We ran r2SCAN on a 2D sheet of SnGeTeSe (remark: doubtful: it includes the strain energy of another functional's geometry) and found that its ΔE_mix vs. isostructural 2D SnGeSe2 and 2D SnGeTe2 is 10.56 meV per atom.

Experiment gives ZnTe (F-43m) an electronic permittivity of 7.28. We ran r2SCAN on zinc-blende ZnTe and found that its ⟨ε∞⟩ is 7.847.

In the lab, WO2 (P21/c) shows a volume of 11.09 Å³/atom (diffraction). When rutile WO2 (space group P42/mnm) is calculated with PBEsol, the atomic volume is 10.9 Å³ per atom.

When the (11-20) surface of InGaNAs (space group R3m) (7.2 Å film) is calculated with PBEsol, the ionization energy is 4.56 eV.

We ran PBEsol on the neutral point defect Se_{i} in GaCuSSe (space group No. 24) (32-atom supercell, referenced to the pure elements) and found that its defect formation enthalpy ΔHf is 2.30 eV.

When ZnMg2O3(10-10) (space group No. 164) (t_film = 10.3 Å) is calculated with SevenNet-0 (machine-learned potential), the surface energy σ is 2.33 J/m^2.

When AlCo (Pm-3m) is measured, the band gap is 0 eV (metallic, no gap). We ran PBE on B2 AlCo (space group Pm-3m) (remark: doubtful) and found that its calculated band gap is 0.00 eV.

We ran PET-MAD-S 1.6 (machine-learned potential) on Sb2AsPF (space group No. 12) and found that its E_form is -0.52 eV/atom.

Measurements on CdTeMoO6 (P-421m) find a = 5.286 Å (tetragonal) and a density of 5.682 g/cm³ (tetragonal, calculated from X-ray cell). We ran PBE+D3(BJ) on CdTeMoO6 (space group No. 113) and found that its a-axis lattice constant is 5.297 angstrom, its length of lattice vector c is 9.078 angstrom, its mass density is 5.631 g/cm^3, its mean nearest-neighbour distance is 1.877 angstrom and its average layer spacing d_avg is 9.078 angstrom.

When Co3Fe2(001) (space group No. 139) (t_film = 7.1 Å) is calculated with PW91, the net spin moment is 2.15 μB per atom.

When Ru5Si3(100) (space group No. 55) (t_film = 13.0 Å) is calculated with LDA, the mean nearest-neighbour distance is 2.379 angstrom, the film thickness t from the outermost nuclear positions is 11.98 angstrom and the minimum atomic pair distance r_min is 2.311 angstrom.

We ran PBE+D3(BJ) on SnZrHf2O8 (space group No. 121) and found that its E_form is -3.01 eV/atom.